First-principles data

Formula; Symmetry; Case; experimental value; Method; Remark; Result
HfSe2; -; sheet; -; HSE06 hybrid DFT; -; theoretical band gap 1.18 eV
SnSi3; Fmm2; +2% uniaxial strain along [001]; -; GFN1-xTB (tight binding); -; "energy relative to the unstrained cell 2.153 meV/atom; uniaxial stress, positive in tension 1.353 GPa"
3C-carborundum; F4̄3m, no. 216; (001)-plane biaxial strain: -1%; -; GFN1-xTB (tight binding); -; "energy relative to the unstrained cell 2.493 meV/atom; mean in-plane stress, positive in tension -3.573 GPa"
YScInN3; Cm; +4.5% shear strain between [001] and [010]; -; r2SCAN meta-GGA; -; "hole mass (harmonic mean over directions) 0.482 m_e; energy relative to the unstrained cell 9.945 meV/atom; shear stress 5.437 GPa"
zinc-blende SiGe; F-43m; -; -; HSE06@PBE; -; theoretical smallest direct gap 2.486 eV
β-lithium gallium oxide; -; -0.5% [010] uniaxial strain; -; MACE-MPA-0+D3(BJ) (machine-learned potential); -; "energy relative to the unstrained cell 0.094 meV/atom; uniaxial stress, positive in tension -0.553 GPa"
tantalum vanadium carbide (TaVC); P3m1, no. 156; -; -; optB88-vdW; -; theoretical band gap 0.00 eV
NiP₂SiSe₆; C2, no. 5; -; -; rev-vdW-DF2; -; volume 22.0 Å³ per atom
SnPbSi₂Ge₄; I4̄, no. 82; (001)-plane biaxial strain: -2%; -; PET-OMat-S (machine-learned potential); -; volume 25.6 Å³ per atom
Ag-Cu-Sn compound Ag₃Cu₃Sn₂; Pm, no. 6; (001)-plane biaxial strain: +0.8%; -; PET-MAD-S 1.6 (machine-learned potential); -; "energy relative to the unstrained cell 0.311 meV/atom; mean in-plane stress, positive in tension 0.419 GPa"
SrHfSb₂Se₂; P4mm, no. 99; lattice parameters set to SrHfSb₂Te₂ values; -; DFT (PBE); -; lowest optical phonon at the zone centre (negative if imaginary) -67.97 cm⁻¹
palladium indium aluminum iodide (Pd₃In₂AlI₂); I4̄m2, no. 119; -; -; MACE-MPA-0 (machine-learned potential); doubtful: it includes the strain energy of another functional's geometry; formation energy -0.42 eV per atom
Ca-La-Sn compound CaLaSn₆; P4/mmm, no. 123; biaxially strained by +2% in the (110) plane, cell otherwise fixed; -; DFT (PBEsol); -; "density of states within about 0.2 eV of the Fermi level 0.497 states/eV per atom; energy relative to the unstrained cell 8.438 meV/atom; mean in-plane stress, positive in tension 2.442 GPa"
KSrCO₃F; P6̄m2, no. 187; -0.75% [0001] uniaxial strain; unstrained KSrCO3F (P-6m2): size of the birefringence = 0.1117 (at 532 nm, refractive indices measured at five wavelengths); r2SCAN meta-GGA; -; "lowest optical phonon at the zone centre (negative if imaginary) 57.65 cm⁻¹; mean electronic relative permittivity 2.255; long-wavelength refractive index (mean over directions) 1.502; birefringence (extraordinary less ordinary index) -0.108"
zinc-blende germanium carbide; F4̄3m, no. 216; -; -; DFT-LDA; -; hole mass (harmonic mean over directions) 0.346 m_e
lanthanum iridium silicide (LaIrSi₃); I4mm, no. 107; -; -; r2SCAN meta-GGA; without LO-TO splitting; highest zone-center phonon 379 cm⁻¹
sodium lithium copper oxide (NaLiCu₂O₂); Immm, no. 71; -; -; PBEsol+D3(BJ); -; theoretical band gap 1.48 eV
hafnium vanadium nitride (Hf₃VN₄); Pm3̄m, no. 221; -; -; MACE-MPA-0 (machine-learned potential); -; bulk modulus 268 GPa
scandium niobium zirconium fluoride (ScNbZr₂F₆); Amm2, no. 38; under 6 GPa; -; PBEsol0; -; theoretical band gap 0.00 eV
A15 Nb₃Au; -; -; volume = 17.66 Å³/atom (diffraction); PET-OMAD-S (machine-learned potential); -; volume 17.3 Å³ per atom
beta-trisilicon tetranitride; -; initialized in the P63/m phase; -; revPBE; doubtful: it includes the strain energy of another functional's geometry; energy relative to the P31c structure 1.10 meV/atom
InGa2AlO6; Cm; -2% uniaxial strain along [100]; -; SevenNet-l3i5 (machine-learned potential); -; "energy relative to the unstrained cell 1.899 meV/atom; uniaxial stress, positive in tension -2.632 GPa"
manganese iron selenide (MnFeSe₂); P3̄m1, no. 164; -2.4% [0001] uniaxial strain; -; DFT (PBE); doubtful; "density of states within about 0.2 eV of the Fermi level 0.418 states/eV per atom; spin polarisation near the Fermi level 47.58 %"
ScAlN2; C2/m; +1% biaxial strain in the (001) plane; -; HSE06 hybrid DFT; -; theoretical smallest direct gap 2.798 eV